First-principles data

1. Li12Mn4SO11 in Amm2: DFT (r2SCAN) (remark: not the ground state) largest spin moment on one atom 3.062 μB
2. Hg2P3Cl in C2/c, -0.8% uniaxial deformation along [100]: DFT (PBEsol) lattice constant a 7.795 Å, lattice constant b 8.862 Å, lattice constant c 7.598 Å, density 6.781 g/cm³, mean distance to the nearest neighbour 2.409 Å, shortest distance from Hg to its first shell of neighbours 2.454 Å [measured: Hg2P3Cl (C2/c): a = 7.834, b = 8.844 Å (crystal structure refinement, on the paper's own axes)]
3. NbMo3S4Se4 in P3m1, +1.5% (0001) biaxial strain: PBE+D3(BJ) computed band gap 0.00 eV
4. HfSn2S5Se, ultrathin sheet, biaxially strained in plane by -1.2%: WC (remark: doubtful) ionization potential 5.98 eV
5. cubic perovskite lanthanum aluminate: GW (G₀W₀@PBE) computed smallest direct gap 4.790 eV [measured: LaAlO3 (perovskite, R-3c): band gap = 5.6 eV]
6. ordered Ge1.5Si0.5C in P3m1: rVV10 density of states within about 0.2 eV of the Fermi level 0.283 states/eV per atom
7. Ti2TaNbAl12 in Pmmm, +1% uniaxial deformation along [100]: SevenNet-l3i5 (machine-learned potential) energy relative to the unstrained cell 0.210 meV/atom, uniaxial stress, positive in tension 0.426 GPa
8. AgCuIn4 in I422: DFT (PBEsol) lowest optical phonon at the zone centre (negative if imaginary) 62.65 cm⁻¹
9. ordered W0.5Mo0.5N in P63/mmc: optB88-vdW density of states within about 0.2 eV of the Fermi level 0.368 states/eV per atom
10. cubic perovskite magnesium metastannate: GW (G₀W₀@PBEsol) computed band gap 2.11 eV [measured: MgSnO3 (phase not stated): optical gap = 3.38 eV (film, direct allowed, spray-deposited from 1:1 Mg:Sn solution, annealed at 500 C, Tauc plot)]
11. GeSiO4 in P21/c, -1% uniaxial strain along [100]: HSE06@PBE computed band gap 4.78 eV
12. lead sulfide (PbS), ultrathin sheet: DFT (PBEsol) hole mass (harmonic mean over directions) 0.157 m_e